1. monoclinic WVO4 (space group P2_1/c), biaxially strained by +0.8% in the (010) plane: DFT-PBE lattice parameter a 5.614 Å, b lattice parameter 4.688 Å, lattice constant c 5.655 Å, ρ 7.454 g/cm3, average nearest-neighbour interatomic distance 1.969 Å, shortest W–neighbor distance in the first coordination shell 1.948 Å
2. orthorhombic Hf3ZrO8 (space group Amm2), (001) in-plane biaxial strain of +1.6%, no out-of-plane cell relaxation: MACE-MPA-0+D3(BJ) (machine-learned potential) strain energy per atom 10.48 meV per atom, mean biaxial stress (tension positive) 9.027 GPa
3. rhombohedral ScAl5N6 (space group R3), (11-20) in-plane biaxial strain of +3%, no out-of-plane cell relaxation: DFT (LDA) average electron effective mass 0.31 m_0
4. rhombohedral Li8WO6 (space group R-3): DFT (LDA) V/N 8.3 Å3/atom
5. orthorhombic Pb2ScNbO6 (PSN) (space group Amm2): DFT-PBEsol B0 108 GPa
6. IrPtGe2 (space group Pmn21), at 9 GPa: rev-vdW-DF2 DOS near EF (about ±0.2 eV) 0.143 states/eV per atom
7. lonsdaleite-type elemental tin: DFT-PBEsol V/N 34.8 Å3/atom; vs experiment: Sn (I41/amd): volume = 27.06 Å³/atom (298 K, diffraction)
8. monoclinic GeSi2O6 (space group C2), (001) in-plane biaxial strain of +3%, no out-of-plane cell relaxation: HSE06@PBE calculated minimum direct band gap 6.778 eV
9. cubic PtCuCo (space group F-43m): r²SCAN+rVV10 DOS near EF (about ±0.2 eV) 1.020 states/eV per atom, Fermi-surface average of vF 2.838 10⁵ m/s, near-EF spin polarization -74.09 %, maximum local spin moment 2.222 μB
10. orthorhombic HfMoSi (space group Ima2): PET-OMAD-S (machine-learned potential) B0 170 GPa
11. rhombohedral Cd6HgTe7 (space group R3m): PET-OMAD-S (machine-learned potential) formation energy -0.34 eV atom⁻¹
12. rhombohedral Sc2BiAlO6 (space group R3): DFT-PBEsol V/N 11.5 Å3/atom
13. Ti2CrS2Se4 (space group P3m1): rev-vdW-DF2 DOS near EF (about ±0.2 eV) 0.439 states/eV per atom, near-EF spin polarization 44.56 %, maximum local spin moment 2.442 μB
14. tetragonal Ce2BiO2 (space group I4/mmm): DFT-PBE DOS near EF (about ±0.2 eV) 2.163 states/eV per atom, near-EF spin polarization 90.37 %, maximum local spin moment 0.512 μB
15. LaBCrO5 (space group P31): PBE+U V/N 12.6 Å3/atom
16. monoclinic WMoS2Se2 (space group Pm), biaxially strained by -4.5% in the (001) plane: PBE+D3(BJ) harmonic mean of the directional hole effective masses 1.127 m_0, strain energy per atom 66.50 meV per atom, mean biaxial stress (tension positive) -13.67 GPa
17. monoclinic In2B2N3P (space group Cm): MACE-MPA-0 (machine-learned potential) (remark: doubtful: it relaxed to a cell whose proportions differ from the given one's by over 8%) formation energy 0.00 eV atom⁻¹
18. Al4AsPSb2 (space group Pm), Pm order with 46% unlike pairs: PET-OMat-S (machine-learned potential) V/N 25.9 Å3/atom
19. monoclinic HfSSe (space group P2/m): PBE+D3(BJ) V/N 22.9 Å3/atom
20. Sn5GeSi10 (space group P2), +2% biaxial strain in the (100) plane: DFT-r2SCAN V/N 25.0 Å3/atom
21. SnCuO2, sheet, in-plane uniaxial ε = -1.2%, ⊥ shortest lattice translation: PBE+D3(BJ) (remark: doubtful) work function Φ 5.00 eV
22. orthorhombic PtPdSi2 (space group Pmc2_1), +0.75% [010] uniaxial strain: DFT-PBE DOS near EF (about ±0.2 eV) 0.253 states/eV per atom, strain energy per atom 0.388 meV per atom, σ_uniaxial (tensile > 0) 1.220 GPa
23. tetragonal Sc2GaN3 (space group I4/mmm), -3.6% [001] uniaxial strain: DFT-PBE strain energy per atom 12.80 meV per atom, σ_uniaxial (tensile > 0) -10.80 GPa
24. rhombohedral Sr2BiTaO6 (space group R-3): DFT-PBEsol (remark: without LO-TO splitting) highest optical phonon frequency at Γ 756 1/cm
25. ZnO (zinc monoxide), +1.5% [11-20] uniaxial strain: GW (G₀W₀@PBE) calculated minimum direct band gap 1.954 eV; vs experiment: unstrained ZnO (P63mc): band gap = 3.2 eV (bulk)
26. CaPbZr2O6 (space group I-42m), on the lattice of SrPbZr2O6: revTPSS calculated bandgap 3.30 eV
27. hexagonal BiTeCl (bismuth tellurium chloride) (space group P6_3mc): DFT (LDA) V/N 30.6 Å3/atom
28. WMo3S5Se3 (space group Cm), -1.5% biaxial strain in the (100) plane: DFT-PBE calculated bandgap 0.79 eV
29. hexagonal MoSeTe (space group P-6m2), biaxially strained by -2% in the (0001) plane: DFT (LDA) (remark: without LO-TO splitting) highest optical phonon frequency at Γ 344 1/cm
30. trigonal Mo2SSeTe2 (space group P3m1): DFT (LDA) formation energy -0.53 eV atom⁻¹
31. FeSi-type ruthenium monosilicide, biaxially strained by +0.75% in the (001) plane: DFT-r2SCAN calculated minimum direct band gap 0.400 eV; vs experiment: unstrained RuSi (P213): band gap = 0.26 eV (electrical transport)
32. hexagonal In2GaAlO6 (space group P-6m2), using the Sc2GaAlO6 cell parameters: DFT-PBEsol (remark: doubtful) harmonic mean of the directional hole effective masses 1.691 m_0